DFT results

We ran WC on L12 TiPd3 in Pm-3m and found that its calculated energy band gap is 0.00 eV.
We ran PBE on InAuPdBi in F-43m and found that its calculated energy band gap is 0.00 eV.
We ran GW (G0W0 from LDA) on cubic TiSrO3 and found that its calculated energy band gap is 3.38 eV. Experimentally, it has a band gap of 3.2 eV (cubic perovskite).
We ran revPBE on a two-dimensional crystal of GeI2 and found that its calculated energy band gap is 2.16 eV.
We ran PBEsol0 on tetragonal Au2Na2TeSe in No. 99 (at p = 1 GPa) (remark: doubtful: the k-mesh, or the interpolation on it, may be too coarse) and found that its calculated energy band gap is 0.69 eV.
We ran HSE06@PBE on rhombohedral ordered W0.75Mo0.25O3 in No. 148 and found that its calculated energy band gap is 1.98 eV.
We ran LDA on zinc-blende BiIn (-2.4% equibiaxial strain in (110), other strain components zero) and found that its calculated energy band gap is 0.00 eV.
We ran PBEsol on cubic CoNaCs2F6 in No. 225 (uniaxial strain ε = -0.5% along [111]) and found that its calculated energy band gap is 0.00 eV.
We ran PBE on S in Pm-3m and found that its calculated energy band gap is 0.00 eV. In experiments on S (orthorhombic, Fddd), the band gap is 2.6 eV.
When tetragonal CsBrF in No. 139 is calculated with HSE03, the calculated energy band gap is 3.72 eV.
When fluorite-type CuAl2 (at p = 10 GPa) is calculated with PBEsol, the calculated energy band gap is 0.00 eV. Measurements on CuAl2 (CuAl2 type, I4/mcm) at ambient pressure find a band gap of 0 eV (a metal, no gap).
We ran PBE on Hg2PI in R3m and found that its calculated energy band gap is 0.00 eV.
When elpasolite InKCs2F6 in No. 225 is calculated with HSE06@PBE, the calculated energy band gap is 7.63 eV.
We ran HSE06@PBE on BaAg2GeS4 in I-42m (+2% biaxial strain in the (001) plane) and found that its calculated energy band gap is 1.40 eV. Experimentally, unstrained BaAg2GeS4 (I-42m) has a band gap of 2.02 eV (powder, UV-Vis-NIR diffuse reflectance).
We ran PBE on Mn3Pt3Ni2 in P4mm (on the lattice of Mn3Co3Ni2) and found that its calculated energy band gap is 0.00 eV.
We ran PBE+D3(BJ) on orthorhombic CrO3 in No. 40 and found that its calculated energy band gap is 1.98 eV. As measured, CrO3 (Ama2) has an optical gap of 2.0 eV.
We ran HSE06@PBE on a two-dimensional crystal of ordered W0.5Mo0.5O2 and found that its calculated energy band gap is 1.95 eV.
We ran LAK on hexagonal PbCdCa in No. 189 (uniaxially strained by +2% along [1-100], zero transverse strain) and found that its calculated energy band gap is 0.00 eV.
We ran PBE+D3(BJ) on hexagonal ordered AlSe0.5S0.5 in No. 187 and found that its calculated energy band gap is 1.21 eV.
We ran HSE06 on a sheet of CdMnCl4 (+1.2% biaxial strain in its plane) and found that its calculated energy band gap is 4.65 eV.
We ran r2SCAN on rhombohedral ordered Sc0.5Ga0.5N in No. 160 and found that its calculated energy band gap is 2.38 eV.
When SnS in Imm2 (+2.4% biaxial strain in the (010) plane, other dimensions held) is calculated with rev-vdW-DF2 (remark: doubtful: the gap is so narrow that the bands may be crossed or inverted), the calculated energy band gap is 0.14 eV. Measurements on unstrained SnS (Pnma) find a band gap of 1.1 eV.
We ran LDA on hexagonal MnTe in No. 194 (at p = 4 GPa) and found that its calculated energy band gap is 0.00 eV. As measured, MnTe (NiAs type, P63/mmc) at ambient pressure has an optical gap of 1.3 eV (approximate value).
We ran LDA on trigonal Ni2AuPtSi2 in No. 156 and found that its calculated energy band gap is 0.00 eV.
We ran r2SCAN on L10 NiCo (at p = 10 GPa) and found that its calculated energy band gap is 0.00 eV.
When monoclinic VHf2WO8 in No. 6 (in the WTi2VO8 lattice) is calculated with LDA+U, the calculated energy band gap is 0.00 eV.
We ran BLYP+U on MnBiS2Cl in C2/m (+3% biaxial strain in the (001) plane) and found that its calculated energy band gap is 1.44 eV.
We ran r2SCAN on trigonal Zn2HgCdS4 in No. 156 ((0001) plane strained biaxially by +2%) and found that its calculated energy band gap is 1.15 eV.
We ran LDA on a sheet of Bi3SbSe6 and found that its calculated energy band gap is 0.62 eV.
When tetragonal In2SbBi in No. 99 is calculated with PBE+D3, the calculated energy band gap is 0.00 eV.
We ran PBEsol on hexagonal Ga2ReHf6 in No. 189 and found that its calculated energy band gap is 0.00 eV.
We ran PBE on orthorhombic ordered Ta0.125Nb0.875C in No. 42 (in the TaNb7N8 lattice) and found that its calculated energy band gap is 0.00 eV.